First-principles data

[DFT (LDA)] ordered AlAs0.875Sb0.125 in No. 115: volume per atom = 23.2 Å^3/atom
[DFT (r2SCAN)] InGa3P4 in P3m1, -3.6% biaxial strain in the (10-10) plane: volume per atom = 20.5 Å^3/atom
[vdW-DF2] Sc4C2SbTe in P-6m2: volume per atom = 19.3 Å^3/atom
[DFT-PBEsol] RhTa3 in No. 223: volume per atom = 16.7 Å^3/atom
[DFT (r2SCAN)] B1 hafnium(IV) carbide, uniaxial strain ε = +1% along [110]: volume per atom = 12.6 Å^3/atom
[HISS] SbTeY2 in No. 12: volume per atom = 29.4 Å^3/atom
[hybrid DFT (HSE06)] ordered In1.5Ga1.5NPAs in No. 1: volume per atom = 19.9 Å^3/atom
[DFT-PBEsol] body-centered cubic columbium, uniaxial strain ε = +0.75% along [001]: volume per atom = 17.5 Å^3/atom; vs experimental value: unstrained Nb (Im-3m): volume = 18.56 Å³/atom (diffraction)